Calculated properties

Q: What does r2SCAN meta-GGA give for Co1 Ni5 Pd2 Si8 (Pm)?
A: The electronic density of states near the Fermi level (within about 0.4 eV) is 0.267 states/eV per atom.

Q: What does HSEsol give for Al1 Ga1 In2 Se2 Te2 (C2)?
A: The computed electronic band gap is 0.00 eV.

Q: What does r2SCAN meta-GGA give for Pb4 S1 Te3 (Pm-3m)?
A: The density is 7.798 g/cc, the avg. NN distance r_NN is 3.211 Å, the length of lattice vector a is 6.422 Å, the mean bond length at the S site for 6-fold coordination is 3.211 Å and the mean bond length at the Te site for 6-fold coordination is 3.211 Å.

Q: What does DFT (PBE) give for the wurtzite GaAs (11-20) surface (P6_3mc) (12.2 Å thick film)?
A: The valence band maximum below the vacuum level is 5.02 eV.
When GaAs (F-43m) is measured, the ionisation energy is 5.4 eV (clean surface prepared in UHV, approximate).

Q: What does HSE06@PBE give for the (10-10) surface of wurtzite ZnS (P63mc) (6.6 Å film)?
A: The computed electronic band gap is 3.58 eV.
Experiment gives bulk ZnS (2H, P63mc) a band gap of 3.91 eV (2 K, gap at Gamma).

Task: estimate the DFT-LDA result for Al1 Cu2 Mo1 (P4/mmm).
Answer: electronic density of states near the Fermi level (within about 0.2 eV) 0.310 states/eV per atom and mean magnitude of the group velocity on the Fermi surface 6.207 10⁵ m/s

Q: What does DFT (PBEsol) give for the Ge1 Ni2 Pt2 Si1 (11-20) surface (P3m1) (7.8 Å thick film)?
A: The electronic density of states near the Fermi level (within about 0.2 eV) is 0.596 states/eV per atom.

Task: estimate the HSE06@PBE result for Al7 Ga1 S2 Se3 Te3 (Pm).
Answer: computed electronic band gap 1.64 eV

Task: estimate the r2SCAN+rVV10 result for Cu1 F8 Rh1 (Imm2) (remark: doubtful: the gap is so narrow that the bands may be inverted).
Answer: electron band mass 5.31 m_e

Task: estimate the PBE0@PBE result for YNbO4 (P21).
Answer: computed electronic band gap 5.29 eV
Experimentally, YNbO4 (monoclinic fergusonite, C2/c) has a band gap of 4.55 eV (powder, UV-vis diffuse reflectance).

Task: estimate the r2SCAN meta-GGA result for the hcp Cu (0001) surface (4.1 Å thick film).
Answer: avg. NN distance r_NN 2.518 Å, separation of the film's two opposite outermost atomic planes 2.050 Å and min. internuclear distance 2.518 Å

Task: estimate the DFT (PBE) result for the Cu1 S2 Zn1 (11-20) surface (P3m1) (7.3 Å thick film).
Answer: electron work function 5.99 eV

Q: What does MACE-MPA-0 (machine-learned potential) give for the Na1 Tl1 (110) surface (Pm-3m) (16.3 Å thick film)?
A: The surface energy σ is 0.26 J/m^2.

Q: What does DFT-LDA give for the W (111) surface (3.6 Å thick film)?
A: The electron work function is 4.50 eV.
Experiment gives it a work function of 4.49 eV (bcc, (111) face, mean of 11 values, field emission).

Q: What does r2SCAN meta-GGA give for Hf4Zr2C3N3 (C2/m)?
A: The electronic density of states near the Fermi level (within about 0.4 eV) is 0.256 states/eV per atom.

Q: What does GFN1-xTB (tight binding) give for rock-salt AlP (Fm-3m)?
A: The bulk modulus B is 88 GPa.
In experiments on AlP (F-43m), the bulk modulus is 95 GPa.

Q: What does DFT (PBEsol) give for Al1 Ga3 P4 (P-43m)?
A: The computed max. energy gap near E_F is 1.478 eV and the computed E_LUMO − E_HOMO is 1.478 eV.

Q: What does r2SCAN meta-GGA give for a Ta-for-Nb substitution (Ta_Nb) in C2 N1 Nb1 Zr2 (P-3m1) (on 1 of 4 sublattice sites)?
A: The electronic density of states near the Fermi level (within about 0.4 eV) is 0.252 states/eV per atom.

Task: estimate the DFT-LDA result for Co1 Mg1 O6 Ti2 (R3) (remark: doubtful: it includes the strain energy of another functional's geometry).
Answer: formation energy -2.84 eV per atom

Task: estimate the DFT (PBE) result for the hexagonal diamond Sn (10-10) surface (film thickness: 4.0 Å, termination: H).
Answer: electron affinity (EA) 3.66 eV

Task: estimate the BLYP result for the Ge1 N2 Zn1 (11-20) surface (R3m) (4.8 Å thick film) (remark: doubtful: it includes the strain energy of another functional's geometry).
Answer: surface energy σ 1.15 J/m^2

Task: estimate the PBEsol+D3 result for the Cd2 Mg1 Se1 Te2 (11-20) surface (P3m1) (8.9 Å thick film).
Answer: computed electronic band gap 1.72 eV

Q: What does DFT-LDA give for Ni1 Si1 (Pmmn)?
A: The electronic density of states near the Fermi level (within about 0.2 eV) is 0.278 states/eV per atom and the mean magnitude of the group velocity on the Fermi surface is 5.886 10⁵ m/s.

Q: What does DFT (PBEsol) give for the beta-Si3N4 (0001) surface (P6_3/m) (7.3 Å thick film)?
A: The computed electronic band gap is 1.78 eV.
In experiments on bulk Si3N4 (amorphous), the band gap is 5.0 eV (298 K).

Q: What does DFT (PBE) give for In substituting for Si (site 2 of 3) in Sn2Si3Ge5 (Cm) (1 in 9)?
A: The length of lattice vector a is 7.212 Å, the unit cell dimension b is 4.170 Å, the c-axis lattice parameter is 17.11 Å, the average distance from the dopant site to its 4 nearest neighbors is 2.641 Å and the volumetric strain based on volume per atom is 1.592 %.

Task: estimate the DFT (PBEsol) result for the (11-20) surface of FePtSi4 (R-3m) (5.7 Å film) (remark: doubtful).
Answer: electron work function 4.90 eV

Task: estimate the WC result for As1 Ga1 In1 P1 (Cm).
Answer: V/N 24.6 Å^3/atom

Q: What does PBE+D3(BJ) give for a two-dimensional (2D) nanosheet of Ga1 In1 Se2 (R3m) (3L)?
A: The computed direct band gap is 0.848 eV.

Q: What does HSE06@PBE give for Al2 Ga1 Li3 O6 (C2/m)?
A: The computed electronic band gap is 6.99 eV.

Task: estimate the DFT (PBEsol) result for a neutral Pb interstitial (Pb_i) in Ge1 Pb1 Si14 (P-42m) (periodic cell with 32 atoms).
Answer: computed E_LUMO − E_HOMO 0.000 eV

Task: estimate the vdW-DF-C09 result for the (001) surface of rutile HfO2 (P42/mnm) (19.4 Å film) (remark: doubtful: it includes the strain energy of another functional's geometry).
Answer: surface energy σ 2.17 J/m^2

Task: estimate the PBE+D3 result for Cl6 Cs1 K1 Sn1 (F-43m).
Answer: electron band mass 0.51 m_e